First-principles data

We ran HSE06 on hexagonal Au$_3$Ag$_2$In (P-6m2, #187) (remark: doubtful: it includes the strain energy of another functional's geometry) and found that its energy of formation is 0.02 eV per atom.

When hexagonal ScAuIn (P6$_3$/mmc, #194) is calculated with PET-OMat-S (machine-learned potential) (remark: without LO-TO splitting), the top optical phonon is 205 cm⁻¹.

We ran r²SCAN on neutral interstitial selenium ($\mathrm{Se_{i}}$) in rhombohedral Bi$_2$Se$_3$ (R-3c, #167) (30-atom cell, Se-rich growth conditions) (remark: doubtful: it includes the strain energy of another functional's geometry) and found that its defect formation energy is 0.80 eV.

When hafnium substituting for yttrium ($\mathrm{Hf_{Y}}$) in tetragonal Y$_2$ScTe$_2$ (P4/mbm, #127) (substituted fraction x = 1/12) is calculated with vdW-DF2, the substitution energy is 1.68 eV.

When chlorine substituting for tellurium ($\mathrm{Cl_{Te}}$) (5-fold site) in triclinic Ge$_2$SbTe$_4$ (P-1, #2) (substituted fraction x = 1/20) is calculated with r²SCAN (remark: doubtful: it includes the strain energy of another functional's geometry), the substitution energy is -1.14 eV.

We ran r²SCAN on iron substituting for ruthenium ($\mathrm{Fe_{Ru}}$) in tetragonal MgRuNi$_2$C (P4/mmm, #123) (substituted fraction x = 1/6) and found that its lattice constant a is 3.814 Å, its lattice constant c is 3.945 Å, its mean distance from the doped site to its 2 nearest neighbours is 1.893 Å and its change in volume per atom is -0.456 %.

When hexagonal Ca$_2$Pd(10-10) (P-62m, #189) (13.6 Å thin film) is calculated with LDA, the work function is 1.71 eV.

We ran r2SCAN+D3(BJ) on indium substituting for tantalum ($\mathrm{In_{Ta}}$) in cubic Ba$_2$TaRuO$_6$ (Fm-3m, #225) (substituted fraction x = 1/4) and found that its substitution energy is 5.42 eV.

When a neutral phosphorus vacancy defect ($\mathrm{Vac_{P}}$) (site 1 of 3) in orthorhombic Al$_7$P$_6$As (Imm2, #44) (supercell of 28 atoms) is calculated with r²SCAN (remark: doubtful), the net spin moment of the cell is 0.333 μB and the largest spin moment on one atom is 0.035 μB.

We ran PBEsol on Pb3GeO8 (P2) and found that its calculated band gap is 0.00 eV.

When tetragonal SrIrBN (P4/nmm, #129) is calculated with PBEsol, the volume is 14.1 Å³ per atom.

As measured, K4OBr2 (I4/mmm) has a volume of 31.25 Å³/atom (diffraction). When K4OBr2 (I4/mmm) is calculated with PBEsol, the volume is 30.7 Å³ per atom.

When oxygen substituting for nitrogen ($\mathrm{O_{N}}$) (site 2 of 2) in triclinic MgSc$_3$N (P1, #1) (substituted fraction x = 1/6) is calculated with r²SCAN, the density of states within about 0.4 eV of the Fermi level is 0.865 states/eV per atom.

When zinc substituting for silver ($\mathrm{Zn_{Ag}}$) in tetragonal SrAgSi (I-4m2, #119) (substituted fraction x = 1/10) is calculated with PET-OMAD-S (machine-learned potential), the substitution energy is -0.17 eV.

When the neutral hydrogen interstitial ($\mathrm{H_{i}}$) in rhombohedral SrPdF$_6$ (R-3, #148) (supercell of 32 atoms) is calculated with r2SCAN+D3(BJ)-ATM, the net spin moment of the cell is 1 μB and the largest spin moment on one atom is 0.652 μB.

When magnesium substituting for ruthenium ($\mathrm{Mg_{Ru}}$) (site 1 of 3) in high-temperature Ru$_2$Ge$_3$ (substituted fraction x = 1/16) is calculated with SevenNet-l3i5+D3(BJ) (machine-learned potential), the substitution energy is 1.08 eV.

We ran HSE06@PBE on orthorhombic HfGeO$_4$(010) (Cmmm, #65) (6.6 Å thin film) and found that its calculated smallest direct gap is 3.888 eV.

We ran r²SCAN on a (001)-oriented film of TiIn (~10 Å thick ({10-10} of the parent hexagonal lattice), outermost In replaced by Cd) (remark: doubtful) and found that its work function is 4.32 eV.

We ran r2SCAN+SOC on monoclinic Nb$_2$RuTe$_4$(110) (C2/m, #12) (7.1 Å thin film) and found that its density of states within about 0.2 eV of the Fermi level is 0.521 states/eV per atom.

We ran r²SCAN on selenium substituting for sulfur ($\mathrm{Se_{S}}$) (site 2 of 2) in triclinic Ag$_2$ZnSnS$_3$Te (P1, #1) (substituted fraction x = 1/15) and found that its lattice constant a is 5.666 Å, its lattice constant b is 5.674 Å, its lattice constant c is 7.368 Å, its mean distance from the doped site to its 4 nearest neighbours is 2.593 Å and its change in volume per atom is 0.686 %.

When Sc6Ru5Ag (Immm) is calculated with SevenNet-0 (machine-learned potential) (remark: without LO-TO splitting), the top optical phonon is 247 cm⁻¹.

We ran PBEsol on orthorhombic MgHf$_2$In$_3$(100) (Cmmm, #65) (6.2 Å thin film) and found that its density of states within about 0.2 eV of the Fermi level is 0.784 states/eV per atom.

We ran r²SCAN on tetragonal BaNiRuGe$_2$ (I-4m2, #119) and found that its volume is 20.8 Å³ per atom.

When the neutral sulfur interstitial ($\mathrm{S_{i}}$) in rhombohedral InGaZnO$_4$ (R3m, #160) (supercell of 28 atoms) is calculated with r²SCAN, the largest shift of a host atom is 1.334 Å.